First-principles data

Crystal, Space group, Case, lab value, Method, Result
LiSi2N3, Cmc21, -, -, r²SCAN, largest principal effective mass of holes 5.40 m_0; vertical energy spacing from the valence band edge to the next band below 0.11 eV; closest approach in energy of the next band to the lowest conduction band in the vicinity of the CBM 0.09 eV; minimum energy spacing between the highest and second-highest valence bands near the band edge 0.00 eV
Ag2SnBr6, P-31m, -, -, HSE, computed bandgap energy 0.49 eV
trigonal Sb2SeS2, "P3m1, #156", -, -, r²SCAN, low-frequency dielectric constant 144.5
monoclinic Ga2ICl7, "C2, #5", element: I, -, r²SCAN+D4 with spin-orbit coupling, electric field gradient Vzz at the I site 199.46 10²¹ V/m²; I quadrupolar asymmetry parameter ηQ 0.01; CQ(¹²⁷I) 3318.1 MHz; highest ¹²⁷I NQR frequency 995.4 MHz
InN, -, -, volume 15.39 Å³/atom (diffraction), HSE, mean atomic volume 15.4 Å^3/atom
orthorhombic BaIn4P, "Cmcm, #63", -, -, r²SCAN, formation energy per atom -0.38 eV/atom
monoclinic LuSbO4, "P2/c, #13", temperature: 300, -, "Boltzmann equation in PET-MAD, on a structure that the potential relaxed and DFT didn't", "orientationally averaged κph at T = 300 K from the BTE with MLIP force constants 9.12 W/m-K; maximum directional lattice thermal conductivity κ_lat at T = 300 K (BTE with MLIP force constants) 10.91 W/m-K; LTC in the most thermally resistive direction at 300 K from the phonon Boltzmann equation with MLIP force constants 6.69 W/m-K; lattice thermal conductivity anisotropy ratio κ_max/κ_min at 300 K (BTE, machine-learned potential) 1.63; average isotopically pure lattice thermal conductivity at 300 K (BTE, machine-learning potential) 9.14 W/m-K; average phonon linewidth as a percentage of frequency at 300 K from a BTE calculation with a machine learning potential (MLP) 1.3 %"
monoclinic Na2ZnGeO4, "Pc, #7", -, -, r²SCAN, dh 3.9 pC/N; max. piezoelectric shear coefficient d_shear 26.0 pC/N; k²_max (thickness-shear mode) 22.8 %
Li3Mg4Ge4, P-43m, -, -, r²SCAN, computed bandgap energy 0.00 eV
tetragonal TiGeO4, "I-4, #82", -, -, r²SCAN, mean atomic volume 20.5 Å^3/atom
monoclinic RhTe3, "C2/m, #12", -, -, "r²SCAN+D4, from the Fermi surface", average plasma frequency 2.71 eV
AgHgAuS2, C2/c, -, -, r²SCAN, density ρ 7.89 g/cc; energy relative to the most stable decomposition products -8 meV/atom; cohesion energy 2.72 eV/atom
Pb3LaO4Cl, I4mm, -, -, r²SCAN+rVV10, computed lowest direct bandgap 2.57 eV
rhombohedral AlAsO3, "R-3, #148", -, -, r²SCAN+rVV10, formation energy per atom -2.34 eV/atom
orthorhombic PSCl, "Cmce, #64", -, -, r²SCAN+D4, formation energy per atom -0.45 eV/atom
Ti2O3S, Cm, -, -, r²SCAN, mean atomic volume 14.3 Å^3/atom